Computed values

We ran PBE on orthorhombic tridymite (silicon dioxide) (C222$_{1}$, No. 20) (-1.5% [010] uniaxial strain) and found that its theoretical smallest valence-to-conduction band gap at the same k-point is 6.208 eV. Measurements on unstrained SiO2 (P42/mnm) find an optical gap of 8.75 eV (single crystal, 290 K, optical absorption threshold).
When 2H-tungsten telluride (P6$_{3}$/mmc, No. 194) is calculated with LDA (remark: without LO-TO splitting), the highest-frequency Γ mode without LO–TO splitting is 245 cm-1.
When Ni$_{3}$Al$_{5}$ (P4/mmm, No. 123) (+1% biaxial strain parallel to (001)) is calculated with PET-MAD-S 1.6 (machine-learned potential), the average volume per atom is 12.8 Å3/atom.
We ran MACE-MPA-0 (machine-learned potential) on Mg2TiSiO6 (R3) and found that its elastic tensor component C$_{44}$ is 77.14 GPa, its ν (Hill average) is 0.264, its longitudinal wave velocity of the polycrystalline aggregate is 8.852 km/s, its transverse elastic wave velocity in the polycrystal is 5.015 km/s and its θ$_{D}$^el is 776.1 K.
When β-Ti3Au (Pm-3n) (+2% biaxial strain in the (001) plane) is calculated with EAM (force field), the energy relative to the unstrained structure is 9.259 meV per atom and the direction-averaged in-plane stress σ$_{ip}$ (positive for tension) is 3.879 GPa.
When Al$_{3}$InP$_{4}$ (Amm2, No. 38) (+2.25% [100] uniaxial strain) is calculated with HSE06@PBE, the theoretical E$_{gap}$ is 2.25 eV.
When Si7C6Ge (R3m) (at 4 GPa) is calculated with rev-vdW-DF2, the electronic density of states near the Fermi level (within about 0.4 eV) is 0.130 states/eV per atom.
We ran PBE on Hf$_{2}$Ti$_{3}$Mo$_{3}$N$_{8}$ (Pm, No. 6) (+1.5% [001] uniaxial strain, lateral dimensions fixed) and found that its mean nearest-neighbor separation is 2.124 angstrom, its minimum first-shell distance around N is 2.087 angstrom and its maximum first-shell N–neighbour separation r$_{max}$ is 2.639 angstrom.
We ran MACE-MPA-0 (machine-learned potential) on YInAlN$_{3}$ (P3m1, No. 156) (-2% biaxial strain parallel to (0001)) and found that its average volume per atom is 11.8 Å3/atom.
When Sr$_{2}$ZrSnO$_{6}$ (Fm-3m, No. 225) is calculated with PBEsol, the mass density is 5.811 g/cm^3, the mean nearest-neighbor separation is 2.212 angstrom, the a-axis lattice constant is 8.193 angstrom and the average Sr-site bond length (3 nearest neighbors) is 2.897 angstrom.
We ran PET-MAD-S 1.6 (machine-learned potential) on PtPd$_{2}$Cd (C2/m, No. 12) and found that its lowest optical phonon frequency at Γ (imaginary shown as negative) is 81.72 cm-1.
When Li$_{4}$CoF$_{7}$ (F-43m, No. 216) (+1.5% (001) biaxial strain, out-of-plane dimension fixed) is calculated with PBE (remark: doubtful: the cells may differ in a second way, such as a distortion that only some of them made, so their differences needn't come from the stated change), the mean nearest-neighbor separation is 1.857 angstrom, the minimum first-shell distance around Li is 1.798 angstrom and the maximum first-shell Li–neighbour separation r$_{max}$ is 1.980 angstrom.
When Mo2C (Pbcn) (+3% uniaxial strain along [100], other dimensions held) is calculated with PBE, the electronic density of states near the Fermi level (within about 0.4 eV) is 0.632 states/eV per atom, the energy relative to the unstrained structure is 13.90 meV per atom and the uniaxial stress (+ tensile, − compressive) is 12.20 GPa.
We ran LDA on 2H-tin(IV) sulfide (-0.5% biaxial strain parallel to (0001)) (remark: without LO-TO splitting) and found that its highest-frequency Γ mode without LO–TO splitting is 341 cm-1. Measurements on unstrained SnS2 (P-3m1) find a highest zone-centre phonon of 339 cm⁻¹ (single crystal, room-temperature far-infrared reflectivity).
We ran PBEsol on orthorhombic cesium lead tribromide (+1.2% biaxial strain parallel to (001)) and found that its maximum first-shell Br–neighbour separation r$_{max}$ is 3.168 angstrom and its relative change in the (001) interplanar spacing is -1.014 %.
When Sn$_{2}$Ge$_{5}$Si$_{5}$ (P3m1, No. 156) is calculated with GFN1-xTB (tight binding), the elastic tensor component C$_{44}$ is 27.55 GPa.